First-principles data

formula	space group	system	theory	remark	calculated Eg [eV]	expt.
orthorhombic InSmBa2Se5	Cmc2_1, #36	-	BEEF-vdW	4f levels left out	1.12	-
1T-germanium(II) iodide	-	on the r2SCAN+rVV10 structure	G₀W₀@HSE06	-	2.96	band gap = 2.59 eV (optical measurement)
InAlP2	I-42d	on the r2SCAN structure	B3LYP	-	2.95	In0.5Al0.5P (zincblende random alloy, F-43m): smallest direct gap = 2.6 eV (film, low-temperature optical absorption)
CsCu2I3	Cmcm	on the r2SCAN+rVV10 structure	HSE06 with spin-orbit coupling	-	3.11	-
orthorhombic InGdBa2Te5	Cmc2_1, #36	-	HSE06, corrected for spin-orbit coupling	-	1.17	-
rhombohedral elemental sulfur	-	-	PBE	it relaxed far from the starting structure	2.45	S (native sulfur, Fddd): band gap = 2.6 eV (approximate)
antifluorite dirubidium sulfide	Fm-3m, #225	-	HSE06	-	2.90	-
orthorhombic GaGd4SbS9	Aea2, #41	on the r2SCAN structure	LC-ωPBE	-	7.89	band gap = 2.41 eV (orthorhombic)
orthorhombic chromous orthosilicate	Fddd, #70	-	HSE06+D3	D3 may have made this false	3.94	-
hexagonal In2EuAs2	P6_3/mmc, #194	-	r²SCAN+D3	-	0.00	In2EuAs2 (P63/mmc): band gap = 0.1 eV (doped, infrared interband onset)
LiMgPO4	Pnma	-	r²SCANh	-	7.47	-
Magnéli phase tetravanadium heptoxide	-	on the r2SCAN+U structure	mBJ	-	1.41	band gap = 0.15 eV
sillenite-type bismuth silicon oxide	-	-	PBE	-	2.43	band gap = 3.25 eV (298 K)
scheelite-type barium tungsten oxide	-	-	HSEsol	-	6.38	-
monoclinic Rb2Zn3Se4O12	P2_1/c, #14	-	vdW-DF3-opt2	-	4.02	-
orthorhombic divanadium pentoxide	Pmmn, #59	on the r2SCAN+rVV10 structure	PBEsol with ACBN0's U's	-	2.53	optical gap = 2.3 eV (orthorhombic layered (Pmmn), single crystal, 300 K, transmission EELS)
rhombohedral thallium bismuth disulfide	R-3m, #166	-	HSE06	-	0.98	band gap = 0.4 eV
Y3Sc2Al3O12 garnet	-	on the r2SCAN structure	DD-RSH-CAM with spin-orbit coupling	-	7.73	band gap = 6.0 eV (garnet, 298 K)
Cs2Hg3S4	Ibam	-	BLYP	-	1.55	band gap = 2.81 eV (direct)
perovskite RbMnF3	Pm-3m	on the r2SCAN+U structure	G₀W₀@r²SCAN	by VASP	6.68	-
hexagonal In2BP3O12	P6_3/m, #176	-	HSE06+D3	-	6.21	-
orthorhombic strontium gallium sulfide	Fddd, #70	-	r²SCANh	-	3.93	band gap = 4.4 eV (orthorhombic)
triclinic CuWO4	P-1	on the r2SCAN structure	r²SCANh	-	2.74	band gap = 2.3 eV (triclinic, wolframite-related, 300 K, optical absorption)
zabuyelite (dilithium carbonate)	-	-	r²SCAN+D3	-	5.83	optical gap = 7.5 eV (roughly, between 7.1 and 7.6 eV by the onset's assumed shape, at 295 K, by reflection electron energy loss spectroscopy)
Cs2PdSe8	I41/acd	-	HSEsol	-	2.12	-
rocksalt sodium fluoride	-	on the r2SCAN structure	an optimally tuned hybrid	-	12.57	band gap = 11.5 eV (approximate)
beta-NaFeO2-type lithium gallium diselenide	-	on the r2SCAN structure	HSE06 with spin-orbit coupling	-	3.09	band gap = 3.3 eV (powder, diffuse reflectance)
B1 strontium monoselenide	-	-	PBE0	-	3.77	band gap = 3.81 eV (NaCl type, single crystal, 2 K, indirect, X conduction band to Γ valence band)
orthorhombic Pb3B3O10N	Pnma, #62	-	revPBE	it relaxed far from the starting structure	3.21	-
orthorhombic NaAsSe2	Pbca, #61	on the r2SCAN+rVV10 structure	G₀W₀@r²SCAN, plus r²SCAN's shift by spin-orbit coupling	-	1.98	NaAsSe2 (Pc): band gap = 1.75 eV (powder, optical absorption edge)
orthorhombic calcium dichloride	Pnnm, #58	-	r²SCANh	-	6.87	band gap = 10.5 eV (single crystal, XPS and quantum yield)
perovskite KNiF3	Pm-3m	-	BLYP	-	1.57	band gap = 6.2 eV (cubic perovskite, approximate value)